Cd2AuAg (Fm-3m): calculated and measured properties

### Lattice constant a
| source | value | notes |
|---|---|---|
| DFT (PBE) | 6.772 Å | calculated |
| DFT-LDA | 6.539 Å | calculated |
| DFT (PBEsol) | 6.629 Å | calculated |
| r2SCAN meta-GGA | 6.689 Å | calculated |
| lab | 6.646 Å | Heusler, 24.82 Ag, 25.11 Au, 50.07 at.% Cd |

### Volume
| source | value | notes |
|---|---|---|
| r2SCAN meta-GGA | 18.72 Å³/atom | calculated |
| r2SCAN+rVV10 | 18.53 Å³/atom | calculated |
| optB88-vdW | 19.53 Å³/atom | calculated |
| DFT (PBE) | 19.37 Å³/atom | calculated |
| PBE+D3(BJ) | 18.37 Å³/atom | calculated |
| PET-OMAD-S (machine-learned potential) | 18.15 Å³/atom | calculated |
| DFT-LDA | 17.48 Å³/atom | calculated |
| DFT (PBEsol) | 18.2 Å³/atom | calculated |
| PET-OMat-S (machine-learned potential) | 19.48 Å³/atom | calculated |
| SCAN | 18.41 Å³/atom | calculated |
| vdW-DF-cx | 18.36 Å³/atom | calculated |
| r2SCAN+SOC | 18.62 Å³/atom | calculated |
| MACE-MPA-0 (machine-learned potential) | 19.33 Å³/atom | calculated |
| r2SCAN+D3(BJ) | 18.32 Å³/atom | calculated |
| lab | 18.35 Å³/atom | diffraction |